- RbTl(SO₄)₂ (R32): DFT-HSE06 calculated band gap 3.9 eV
- NaInSe₂ (I-42d): DFT-HSE06 calculated band gap 2.3 eV
- Ga₂AlAsSe₃ (P1): HSEsol calculated band gap 2.0 eV
- Ca₄HgSe₅ (R3m): DD-r²SCANH with spin-orbit coupling calculated band gap 1.7 eV
- MgBeTe₂ (I-42d): an optimally tuned hybrid with spin-orbit coupling calculated band gap 3.2 eV
- Er₂ZnGe₄ (Amm2): r²SCAN+rVV10 (remark: 4f levels left out) calculated band gap 0.0 eV
- perovskite LuGaO₃: DFT-HSE06 calculated band gap 5.7 eV
- CaBeSe₂ (I-42d): DFT-HSE06 calculated band gap 3.3 eV
- Ga₄AsP₃ (P-43m): DFT-HSE06 calculated band gap 1.9 eV [observed: GaP0.75As0.25 (alloy, F-43m): band gap 2.12 eV (300 K, indirect, single-crystal epitaxial film, optical measurement)]
- orthorhombic perovskite TbScO₃: DFT-HSE06 (remark: 4f levels left out) calculated band gap 6.3 eV [observed: TbScO3 (Pnma): band gap 5.61 eV (film, ellipsometry)]
- HgAs₂O₆ (P-31m): DFT-HSE06 calculated band gap 2.6 eV
- CuGa₃As₂Se₂ (P-4m2): DFT-HSE06 calculated band gap 1.0 eV